DFT results

PET-OMat-S (machine-learned potential) run on Sn2Cd3Se2Te3 in R-3m (remark: without LO-TO splitting) finished: highest zone-center phonon frequency = 150 cm-1
SCAN run on monoclinic Zr₄CoPt₃Ge₄ (zirconium cobalt platinum germanide) in Pm (remark: doubtful: it includes the strain energy of another functional's geometry) finished: formation energy = -1.1 eV/atom
HSE06@PBE run on hexagonal Ga₄TeSe₃ in P6₃mc, uniaxially strained by +1.5% along [11̄00], zero transverse strain finished: calculated smallest direct gap = 0.929 eV
SOGGA11 run on monoclinic Co-Ni-Cu-Sn compound Co₂NiCu₃Sn₂ in Pm, [001] axis strained uniaxially by +1% finished: density of states within about 0.2 eV of the Fermi level = 0.797 states/eV per atom, spin polarisation near the Fermi level = -34.18 %, largest spin moment on one atom = 0.863 μB
PBE0 run on trigonal Cu₂GaAlO₄ (copper gallium aluminum oxide) in P3̄m1, biaxially strained by +0.8% in the (0001) plane finished: calculated band gap = 3.2 eV; vs experimental value: unstrained CuAl0.5Ga0.5O2 (alloy, R-3m): band gap 2.84 eV (optical absorption)
DSH run on orthorhombic SrSO in Imm2 finished: calculated smallest direct gap = 4.305 eV
PBEsol run on orthorhombic strontium tin oxide in Imma, biaxially strained by -2% in the (100) plane finished: mean electron effective mass = 0.35 m_e
MACE-MPA-0 (machine-learned potential) run on monoclinic ZrW₃O₈ (zirconium tungsten oxide) in Cm (remark: doubtful: it relaxed to a cell whose proportions differ from the given one's by over 8%; without LO-TO splitting) finished: highest zone-center phonon frequency = 730 cm-1
HSE06 run on SrCa3Rh2Ag2N2 in Fmmm finished: volume = 20 Å³/atom
PBEsol run on rhombohedral CsVCl₆ (cesium vanadium chloride) in R3̄m finished: volume = 29 Å³/atom
r²SCAN run on trigonal KZnCoH₆ (potassium zinc cobalt hydride) in P312, under 20 GPa pressure (remark: doubtful: the gap is so narrow that the bands may be inverted) finished: mean electron effective mass = 1.26 m_e
SCAN run on orthorhombic Ta-W-Ga compound TaW₂Ga in Ama2 finished: density of states within about 0.2 eV of the Fermi level = 0.386 states/eV per atom
r²SCAN run on monoclinic Ta₂PdNiSi₄ (tantalum palladium nickel silicide) in Pm finished: mean distance from the Ta site to its 12 nearest neighbours = 2.823 Å
LDA run on tetragonal AuAlTiSe₄ (gold aluminum titanium selenide) in I4̄ finished: mean electron effective mass = 0.87 m_e
HSE06 run on orthorhombic NaCuSe (sodium copper selenide) in Cmme, biaxially strained by -1% in the (001) plane finished: calculated band gap = 2.9 eV
GAM run on monoclinic Ti₃Te₄ (titanium telluride) in C2/m, under 4.5 GPa pressure finished: volume = 23 Å³/atom